DFT results

Within PET-OMat-S (machine-learned potential), CaO6Pb2Te [C2/m, No. 12] (remark: without LO-TO splitting) is found to have a highest optical phonon frequency at Γ of 678 1/cm.

In experiments on CuAlO2 (rhombohedral delafossite, R-3m), the highest zone-centre phonon is 767.2 cm⁻¹ (Raman spectroscopy). beta-copper aluminum oxide was studied in PBEsol (remark: without LO-TO splitting), where its highest optical phonon frequency at Γ equals 798 1/cm.

Within MACE-MPA-0 (machine-learned potential), CsGeSb [P3m1] (remark: without LO-TO splitting) is found to have a highest optical phonon frequency at Γ of 186 1/cm.

When unstrained NbP (non-centrosymmetric body-centred tetragonal (NbAs type), I41md) is measured, the highest zone-centre phonon is 389.2 cm⁻¹ (single crystal, 300 K, polarized micro-Raman). NbP [Pnma] (on the lattice of WP) was studied in PBEsol (remark: without LO-TO splitting), where its highest optical phonon frequency at Γ equals 452 1/cm.

Experiment gives unstrained ZrGeO4 (I41/a) a highest zone-centre phonon of 802 cm⁻¹ (powder, Raman spectroscopy). Within PET-MAD-S 1.6 (machine-learned potential), zirconium germanate [I41/a, No. 88] (+0.75% biaxial strain in the (001) plane) (remark: without LO-TO splitting) is found to have a highest optical phonon frequency at Γ of 772 1/cm.

Within PET-MAD-S 1.6 (machine-learned potential), CuLi2Sn [F-43m, No. 216] (remark: without LO-TO splitting) is found to have a highest optical phonon frequency at Γ of 387 1/cm.

HgNO2 [P21/c] was studied in r²SCAN+D3(BJ) (remark: without LO-TO splitting), where its highest optical phonon frequency at Γ equals 1417 1/cm.

AgGa2NaTe4 [I-4, No. 82] (-2.25% biaxial strain in the (001) plane) was studied in PET-OMat-S (machine-learned potential) (remark: without LO-TO splitting), where its highest optical phonon frequency at Γ equals 195 1/cm.

Within PET-OMat-S (machine-learned potential), LaFe2SbAs [Cmcm] (remark: without LO-TO splitting) is found to have a highest optical phonon frequency at Γ of 292 1/cm.

Ga2NP [R3m, No. 160] was studied in PBEsol (remark: without LO-TO splitting), where its highest optical phonon frequency at Γ equals 618 1/cm.

GePtSn [F-43m, No. 216] was studied in AM05 (remark: without LO-TO splitting), where its highest optical phonon frequency at Γ equals 161 1/cm.

ordered Hg0.5Zn0.5Se0.5S0.5 [Cc, No. 9] (+1.2% uniaxial strain along [010]) was studied in MACE-MPA-0 (machine-learned potential) (remark: without LO-TO splitting), where its highest optical phonon frequency at Γ equals 268 1/cm.